Computed values

crystal  symmetry  case  lab value  functional  remark  result
Rh8Fe  I4/mmm  at 4 GPa  -  PBEsol+DMFT  -  maximum long-time d-shell magnetic moment in the paramagnetic phase 2.060 μ_B; maximum equal-time d-shell moment 2.600 μ_B; quasi-particle mass in units of the bare band mass 2.085
Bi2Si3O9  P63/m  at 4 GPa  -  HSE06 hybrid DFT  -  theoretical bandgap 5.0 eV
tetragonal intermetallic La2Ir3CuGa4  P-4m2  +1% biaxial strain parallel to (110)  -  r2SCAN meta-GGA  -  average DOS within approximately ±0.2 eV of the Fermi level 0.676 states/eV per atom; strain energy 0.809 meV/atom; mean biaxial stress (tension positive) 0.797 GPa
hexagonal intermetallic Ni3Fe  P63/mmc  -  -  HSE06 hybrid DFT  -  bulk modulus K 170 GPa
hexagonal ZrScC4 (zirconium scandium carbide)  P6/mmm  -  -  PET-OMAD-S (machine-learned potential)  doubtful: it relaxed to a cell whose proportions differ from the given one's by over 8%  C11 -518.3 GPa; C12 1233 GPa; C13 130.8 GPa; C33 494.9 GPa; C44 155.9 GPa
CdO  R3m  -  CdO (Fm-3m): volume 12.94 Å³/atom (diffraction)  PET-OMat-S (machine-learned potential)  -  volume 17 Å³ per atom
cubic intermetallic PtMg7  Fm-3m  -  -  optB88-vdW  -  average DOS within approximately ±0.2 eV of the Fermi level 0.369 states/eV per atom
Pt2PdCo3  P3m1  -  -  r2SCAN+rVV10  -  theoretical bandgap 0.0 eV
tetragonal MgHgGe2P4  I-4  -  -  r2SCAN meta-GGA  -  theoretical smallest valence-to-conduction band gap at the same k-point 1.359 eV
rhombohedral KBiSTe  R3m  -  -  SevenNet-0 (machine-learned potential)  -  volume 33 Å³ per atom
Fe6BSi2  P-62m  -  -  DFT (PBEsol)  -  magnetization M 1.3 μ_B/atom
Li5PS  P4/mmm  -  -  MACE-MPA-0 (machine-learned potential)  -  shear modulus (VRH average) 31.25 GPa; Young's modulus (Voigt–Reuss–Hill average) 74.90 GPa; C11 90.25 GPa; C12 1.38 GPa; C13 30.53 GPa; C33 67.29 GPa